First-principles data

ZrW₂NbC₄ (C2/m) by vdW-DF2 (remark: doubtful: the cells may differ in a second way, such as a distortion that only some of them made, so their differences needn't come from the stated change) -> formation enthalpy -0.31 eV/atom
LaHgSbS (R3̄m), (0001) biaxial strain, ε = -1.2% by DFT (r2SCAN) -> E_strained − E_unstrained 3.327 meV atom⁻¹, average in-plane stress (tensile positive) -1.512 GPa
Cs₂RbZn₁₂As₉ (Cmmm) by DFT (PBEsol) -> formation enthalpy -0.27 eV/atom
Sc₃CdIr₄Rh₄Al₄ (P4̄3m) by DFT (r2SCAN) -> mass density 10.69 g/cm3, mean nearest-neighbour (NN) spacing 2.684 Å, length of lattice vector a 6.203 Å, mean bond length between the Sc site and its 8 nearest neighbours 2.685 Å
Ru₄Pd₄Ni (I4/mmm), under uniaxial strain of +3% in the [001] direction, other dimensions fixed by DFT (r2SCAN) -> mean density of states in a window of roughly ±0.2 eV centred on EF 1.496 states/eV per atom, E_strained − E_unstrained 13.49 meV atom⁻¹, uniaxial stress (tension positive) 10.21 GPa
WMn₂GaB₄ (Pmmm) by DFT (LDA) -> mean atomic volume 8.8 Å³/atom
CaZn2Ga (R-3m) by PET-OMAD-S (machine-learned potential) -> incompressibility 49 GPa
RuIrCo₄ (C2/m) by DFT (LDA) -> computed E_gap 0.00 eV
Cs2Sr2AsSb (P4mm) by DFT (PBEsol) -> mean atomic volume 43.1 Å³/atom
Ga2AlB3N6 (P-62m) by SOGGA (remark: doubtful: the result may owe much to the strain of another method's geometry) -> electron effective mass 0.85 m₀
MgTaCu4 (F-43m), +0.75% biaxial strain in the (001) plane by PET-MAD-S 1.6 (machine-learned potential) -> mean atomic volume 13.6 Å³/atom
Au2GaGe2 (Cmc21) by HSEsol -> mean atomic volume 20.2 Å³/atom
AsSbSTe₂ (Cm) by PET-OMat-S (machine-learned potential) (remark: doubtful: it relaxed to a cell whose proportions differ from the given one's by over 8%) -> lowest q = 0 optical phonon frequency ν_opt (minus sign if imaginary) 27.29 cm-1
Co₂Ni₂Cu₃ (Imm2) by MACE-MPA-0 (machine-learned potential) -> lowest q = 0 optical phonon frequency ν_opt (minus sign if imaginary) 72.33 cm-1
Sc₄Co₂Sn₅ (C2/m) by MACE-MPA-0 (machine-learned potential) -> mean atomic volume 21.1 Å³/atom
A15 V₃Pt, at 6 GPa by SevenNet-l3i5 (machine-learned potential) -> mean atomic volume 13.6 Å³/atom; vs measured: V3Pt (Pm-3n) at ambient pressure: volume = 13.89 Å³/atom (diffraction)